Simulation summary

Compound & Space group & Case & Method & Remark & Result & observed \\
\hline
triclinic WNbHf2C4 & P-1 & Mo substitutional on Nb (MoNb), 1 in 4 & HSE06 & - & density of electronic states g(E) within roughly 0.4 eV on either side of the Fermi level 0.224 states/eV per atom & - \\
orthorhombic RuTaB & Pmma & Nb substitutional on Ta (NbTa) (11-fold site), 1 in 12 & r2SCAN & doubtful: the cells may differ in a second way, such as a distortion that only some of them made, so their differences needn't come from the stated change & density of electronic states g(E) within roughly 0.4 eV on either side of the Fermi level 0.459 states/eV per atom & - \\
Cr2TiO4 & C2/c & - & PBEsol+DMFT & - & highest long-lived on-site d-electron moment in the paramagnetic (PM) phase 3.848 μB; largest instantaneous d-shell magnetic moment 3.914 μB & - \\
half-Heusler RuVSb & F-43m & Ir substitutional on Ru (Ir_{Ru}), 1 in 8 & LDA & doubtful: the moment doesn't fit the electron count, so bands are partly filled on this k-mesh & total spin moment per cell 0.764 μB; maximum atom-resolved spin moment 0.119 μB & - \\
tetragonal Al7MgSr2 & P-4m2 & Si substitutional on Al (SiAl) (site 3 of 5), 1 in 28 & MS-PBEl & doubtful: it includes the strain energy of another functional's geometry & substitutional energy 0.38 eV & - \\
WMo2SSe5 & Cm & sheet, 1 layer & r2SCAN+D3(BJ) & doubtful & VBM depth below vacuum 5.65 eV & - \\
TiNb2Sn & P42/mmc & Zr substituting for Nb, 1 in 16 & PBEsol & - & substitutional energy -0.10 eV & - \\
Pt4Ag & R-3m & (10-11) surface, 4.8 Å film & HSE06 & - & calculated band gap 0.00 eV & - \\
orthorhombic NbW2TiO8(100) surface & Cmm2 & 10.1 Å film & r2SCAN+SOC & doubtful: it includes the strain energy of another functional's geometry & surface energy σ 1.24 J m⁻² & - \\
BeP2 & P41212 & (001) surface, 8.5 Å film & MGGAC & - & VBM depth below vacuum 5.93 eV & - \\
La3GeS2 & P-3m1 & Bi substituting for Ge, 1 in 4 & PBEsol & - & substitutional energy -0.22 eV & - \\
ZrHfS2Se2 & - & nanosheet & LDA & - & calculated largest spacing between adjacent energy levels near the Fermi level 0.717 eV; calculated energy separation between the highest filled and lowest empty states 0.717 eV & - \\
orthorhombic Zn5Sc6Si & Cmmm & - & HISS & - & calculated band gap 0.00 eV & - \\
orthorhombic Ag2GeSSe2(010) surface & Cmc21 & 10.7 Å film & HSE06 & - & surface energy σ 0.20 J m⁻² & - \\
monoclinic InAl3Sc2Te8 & C2/m & - & PBEsol & - & heat of formation -0.58 eV atom⁻¹ & - \\
scheelite-type CaMoO4 & I41/a & - & r2SCAN & - & cell volume per atom 13.0 Å3/atom & volume = 12.98 Å³/atom (diffraction) \\